DFT results

Calculations on RuMoCN (space group No. 186) with r2SCAN yield a near-Fermi-level density of states (DOS, window half-width ≈ 0.2 eV) of 0.723 states/eV per atom.
Calculations on LiSi2N3 (space group No. 36) (strained +1.12% in shear between [100] and [001]) with LDA yield a calculated energy band gap of 4.95 eV. In experiments on unstrained LiSi2N3 (Cmc21), the optical gap is 6.4 eV (the energy of exciton creation, at an unstated temperature, by diffuse reflectance).
Calculations on Si2SSe3 (space group No. 5) with SCAN (remark: doubtful: it includes the strain energy of another functional's geometry) yield a ΔH_f of -0.54 eV per atom.
With LDA, we obtain for scandium orthotantalate (space group No. 65) a cell volume per atom of 11.5 A^3/atom.
Calculations on BN (space group Fmm2) (-2.4% biaxial strain in the (010) plane) with optB88-vdW yield a frequency of the lowest Γ-point optical mode (negative values denote imaginary frequencies) of 695.4 cm-1.
Calculations on elemental selenium (space group No. 12) (external pressure of 6 GPa) with PBE yield a mean magnitude of the group velocity on the Fermi surface of 5.681 10⁵ m/s.
Calculations on MoSSe (space group No. 187) (+2% uniaxial deformation along [11-20]) with GFN1-xTB (tight binding) (remark: doubtful: it relaxed to a cell whose proportions differ from the given one's by over 8%) yield a m_e* of 0.81 m₀.
Calculations on MoSi2C3 (space group No. 156) ((0001)-plane biaxial strain: +1.5%, cell clamped out of plane) with PBEsol yield a near-Fermi-level density of states (DOS, window half-width ≈ 0.4 eV) of 0.345 states/eV per atom, an elastic strain energy of 8.009 meV atom⁻¹ and a ⟨σ_∥⟩ (tension positive) of 7.610 GPa.
With HSE06@PBE, we obtain for Ge4SSe2Te (space group No. 6) a calculated minimum direct energy gap of 0.893 eV.
With PBE, we obtain for Ge2C (space group No. 227) a cell volume per atom of 15.1 A^3/atom.
With PBE, we obtain for Fe7Co (space group Im-3m) a total magnetic moment per atom of 2.11 Bohr magnetons per atom.
With PET-OMat-S+D3(BJ) (machine-learned potential), we obtain for Mg2SnSiN4 (space group No. 82) (uniaxial [100] strain of +1.5%, laterally clamped) a frequency of the lowest Γ-point optical mode (negative values denote imaginary frequencies) of 220.5 cm-1.
Calculations on V6GeSi (space group No. 200) with SevenNet-0 (machine-learned potential) yield a cell volume per atom of 13.3 A^3/atom.
With PET-OMAD-S (machine-learned potential), we obtain for In4PAsSb2 (space group Cm) (remark: without LO-TO splitting) a maximum zone-center phonon frequency (no LO-TO splitting) of 296 cm-1.
With PBE0@PBE, we obtain for AgAsBr4 (space group P2/m) (at 1 GPa) a calculated energy band gap of 2.49 eV.
With PBEsol, we obtain for LiCoOSe (space group No. 160) a ΔH_f of -0.98 eV per atom.